Calculated properties

* Re₃InAs₅Te (Fmm2, orthorhombic): r2SCAN+rVV10 formation energy 0.00 eV/atom
* BiO₂ (bismuth oxide) (C2/c, monoclinic): HSE06 calculated least direct gap 1.81 eV; vs experimental value: BiO2 (monoclinic, C2/c): optical gap 2.0 eV (powder, UV-Vis diffuse reflectance)
* SrCa₂SnTe₄ (strontium calcium tin telluride) (Pmm2, orthorhombic): r2SCAN bulk modulus 36 GPa
* Al₂Ge₃Se₂ (R3̄m, rhombohedral): r2SCAN+rVV10 net magnetic moment 0.00 μB/atom
* BiAsO₄ (P2₁/c, monoclinic): r2SCAN volume 13.5 Å³/atom; vs experimental value: volume 13.35 Å³/atom (diffraction)
* LiCa₃NiO₆ (lithium calcium nickel oxide) (R3̄c, rhombohedral): r2SCAN bulk modulus 124 GPa
* Re₄IrN (rhenium iridium nitride) (P6̄m2, hexagonal): r2SCAN formation energy -0.15 eV/atom
* CaMg₃S₄ (calcium magnesium sulfide) (R3̄m, rhombohedral): r2SCAN bulk modulus 74 GPa
* LaBeGe (lanthanum beryllium germanide) (P6₃/mmc, hexagonal), (101̄2) facet: r2SCAN (remark: on (10−12), C next to La, H to Be and La) barrier to splitting gaseous CH4 in r2SCAN 0.44 eV, barrier to splitting adsorbed CH4 in r2SCAN 0.63 eV, transition-state energy for splitting CH4 in r2SCAN 0.44 eV
* LaAlSi₂S₆ (R3, rhombohedral): r2SCAN calculated band gap 1.98 eV
* Hf-Re-Hg compound Hf₅Re₃Hg₃ (P4/mmm, tetragonal), (001) facet: r2SCAN adsorption energy of H by r2SCAN 0.12 eV
* Ag5Pd2In5(SO4)12 (P2/m): HSE06 formation energy -1.28 eV/atom
* Na₂Zr₆O₆N₃ (P3̄1m, trigonal): r2SCAN formation energy -2.60 eV/atom
* Ba6Ga2TeO12 (Fmmm): HSE06 calculated band gap 3.93 eV
* Bi₂ScO₄I (P4/mmm, tetragonal): r2SCAN+rVV10 net magnetic moment 0.00 μB/atom
* Ag-Au-Ga compound Ag₄Au₉Ga₂ (P31m, trigonal), slab: large: r2SCAN (remark: −1.53 eV on another face) adsorption energy of HCOO by r2SCAN -0.61 eV
* Ba₂NiPtO₆ (barium nickel platinum oxide) (Pmn2₁, orthorhombic): r2SCAN+U bulk modulus 81 GPa
* Bi6CdO4(PO4)4 (P-1): r2SCAN formation energy -1.94 eV/atom
* Sb₁₁S₁₈ (P1, triclinic): r2SCAN+rVV10 bulk modulus 18 GPa
* KY2CuSe4 (Cmcm): r2SCAN+rVV10 volume 25.2 Å³/atom
* Cs3YF6 (Ia-3), (100) surface: r2SCAN+rVV10 surface energy 0.33 J/m2
* CuZn₃₆Se₃₆ (copper zinc selenide) (P3m1, trigonal): r2SCAN calculated band gap 0.00 eV
* CdZn₂SiAs₂S₂ (P4̄m2, tetragonal): r2SCAN net magnetic moment 0.00 μB/atom
* MgNiSi₂O₆ (110) surface (P2₁/c, monoclinic): r2SCAN+U surface energy 1.12 J/m2
* Y₄Al₂O₉ (yttrium aluminum oxide) (P2₁/c, monoclinic): r2SCAN net magnetic moment 0.00 μB/atom
* LiAlC (lithium aluminum carbide) (F4̄3m, cubic): r2SCAN+rVV10 density 2.61 g/cm³, energy above competing phases 28 meV/atom, cohesive energy 4.57 eV/atom
* V13O33 (Cm): r2SCAN+U density 2.86 g/cm³, energy above competing phases 64 meV/atom
* K₂BaLa₂Ti₄O₁₃ (I4/mmm, tetragonal): r2SCAN density 5.15 g/cm³, cohesive energy 6.40 eV/atom
* NbOsAs (niobium osmium arsenide) (F4̄3m, cubic): r2SCAN shear modulus 78 GPa, Young's modulus 208 GPa
* WSi2P2 (P63/mmc), (10-10) surface: r2SCAN surface energy 1.25 J/m2
* GeSi₄H₂Br (C2/m, monoclinic): r2SCAN+rVV10 volume 20.4 Å³/atom
* ZnSnN₂ (zinc tin nitride) (P4̄m2, tetragonal): HSE06 calculated least direct gap 1.09 eV, calculated band gap with spin-orbit coupling 1.09 eV